orthorhombic CoPdGe₂ (Pmn2₁) / PBE / V/N 15.1 Å^3/atom
orthorhombic Sn₂Si₅ (Imma) / GFN1-xTB (tight binding) (remark: doubtful: it relaxed to a cell whose proportions differ from the given one's by over 8%) / V/N 24.5 Å^3/atom
monoclinic CrF₂ (P2₁/c) / PBEsol / V/N 13.0 Å^3/atom; vs experimental value: volume = 12.96 Å³/atom (diffraction)
rhombohedral Ti₂CSi (R3̄m), external pressure of 2 GPa / PET-OMat-S (machine-learned potential) / V/N 12.9 Å^3/atom
trigonal Si₃Ge₂Sn (P3m1) / CHGNet 0.3.0 (machine-learned potential) / V/N 23.6 Å^3/atom
orthorhombic Ga₃Al₃N₄P₂ (Amm2) / PBE+D3(BJ) / V/N 14.0 Å^3/atom
rhombohedral ZrMnO₃ (R3̄) / PET-OMat-S (machine-learned potential) / V/N 12.7 Å^3/atom
Cd6S3Se2Te (Cm), -1% uniaxial strain along [100] / Stillinger-Weber (force field) / V/N 27.0 Å^3/atom
Pb5Se2Te3 (R3m) / PBE / V/N 43.5 Å^3/atom
tetragonal CuNi (P4/nmm) / EAM (force field) / V/N 11.4 Å^3/atom
orthorhombic ZnPbSSe (Pmm2) / PET-MAD-S 1.6 (machine-learned potential) / V/N 25.9 Å^3/atom
Hf3O (R-3c) / SevenNet-0 (machine-learned potential) / V/N 17.2 Å^3/atom
rhombohedral GaAl₄N₅ (R3m), under biaxial strain of +1.6% in the (0001) plane / PBEsol / V/N 10.9 Å^3/atom
monoclinic Sn₂Ge₂STe₃ (Cm), under biaxial strain of -2% in the (010) plane / PET-MAD-S 1.6 (machine-learned potential) / V/N 27.8 Å^3/atom
trigonal NbZrCN (P3m1) / PET-OMat-S (machine-learned potential) / V/N 11.8 Å^3/atom
CdHg2Zn2S5 (Imm2), +0.75% biaxial strain in the (010) plane / PBE / V/N 24.1 Å^3/atom